Computed values

triclinic MnAlO3 [P-1, No. 2], under biaxial strain of -2.4% in the (001) plane by GGA-PBE => largest spin moment on one atom 3.483 μB, energy relative to the unstrained cell 13.90 meV/atom, mean in-plane stress, positive in tension -9.507 GPa
monoclinic LiNiP2 [P21/c, No. 14] by GGA-PBE => largest spin moment on one atom 0.000 μB
CaMnO3 [Pm-3m], at 7.5 GPa by r²SCAN => largest spin moment on one atom 2.619 μB [experiment: CaMnO3 (perovskite, Pnma) at ambient pressure: ordered moment 2.6 μB (for Mn, neutron diffraction)]
trigonal Li2MnN2 [P-3m1, No. 164], uniaxial strain ε = +0.75% along [1-100] by HSE => largest spin moment on one atom 3.155 μB
monoclinic Cs2Rb4Mn2O5 [C2/m, No. 12] by PBE+U => largest spin moment on one atom 4.420 μB
monoclinic NaFeO2 [C2/m, No. 12], under biaxial strain of -2% in the (001) plane by PBEsol+U => largest spin moment on one atom 4.124 μB [experiment: unstrained NaFeO2 (β, Pna21): ordered moment 4.2 μB (for Fe, 290 K)]
orthorhombic Sn2SbVO6 [Pmm2, No. 25] by HSE => largest spin moment on one atom 1.003 μB
monoclinic PbFeTaO5 [C2/c, No. 15] by r²SCAN => largest spin moment on one atom 4.010 μB
rhombohedral FeLa2BiO6 [R-3, No. 148], uniaxial [1-100] strain of +1.6%, laterally clamped by GGA-PBEsol => largest spin moment on one atom 3.753 μB, energy relative to the unstrained cell 2.534 meV/atom, uniaxial stress, positive in tension 3.642 GPa
Sr2Eu2Zn3Si5 [P-6m2] by PBE+U => largest spin moment on one atom 6.730 μB
trigonal Ba5NiSn3O12 [P31m, No. 157] by r²SCAN => largest spin moment on one atom 1.540 μB
orthorhombic CaMnSnO4 [Imma, No. 74], uniaxial strain ε = +1% along [100] by GGA-PBE => largest spin moment on one atom 4.434 μB, energy relative to the unstrained cell 0.532 meV/atom, uniaxial stress, positive in tension 1.298 GPa
orthorhombic CsCdVF6 [Imma, No. 74] by r²SCAN => largest spin moment on one atom 1.850 μB
hexagonal CuZnO2 [P-6m2, No. 187] by PBE+U (remark: doubtful) => largest spin moment on one atom 0.002 μB
HfVO4 [P-4m2] by GGA-PBEsol => largest spin moment on one atom 0.849 μB
rhombohedral InCrO3 [R3c, No. 161] by LDA => largest spin moment on one atom 3.014 μB [experiment: InCrO3 (Pnma): ordered moment 2.5 μB (for Cr, 1.5 K, neutron powder diffraction)]
tetragonal CrN [I4/mmm, No. 139], [100]–[001] shear strain: +2.4% by GGA-PBEsol => largest spin moment on one atom 1.869 μB, energy relative to the unstrained cell 1.321 meV/atom, shear stress 2.074 GPa [experiment: unstrained CrN (NaCl type): ordered moment 2.4 μB (for Cr, low temperature, neutron diffraction)]
trigonal MnNbI6 [P-31m, No. 162] by rev-vdW-DF2 => largest spin moment on one atom 4.054 μB
rhombohedral Mg3Ni2O6 [R-3c, No. 167] by PBE+U => largest spin moment on one atom 1.750 μB
tetragonal Ba2Zr2Ni3O8 [I4/mmm, No. 139] by GGA-PBEsol (remark: doubtful) => largest spin moment on one atom 0.178 μB
tetragonal CaMnBi2 [I-4m2, No. 119], uniaxial strain ε = +1.5% along [100] by GGA-PBE => largest spin moment on one atom 3.984 μB [experiment: unstrained CaMnBi2 (P4/nmm): ordered moment 3.68 μB (single crystal, for Mn, 50 K, single-crystal neutron diffraction)]
γ-HMnO2 [P21/c, No. 14], [100]–[010] shear strain: +0.75% by GGA-PBE => largest spin moment on one atom 3.803 μB
hexagonal KGe3VO9 [P-6c2, No. 188] by r²SCAN => largest spin moment on one atom 0.000 μB
monoclinic Li4Mn3ZnO8 [C2/m, No. 12] by PBE+U => largest spin moment on one atom 3.870 μB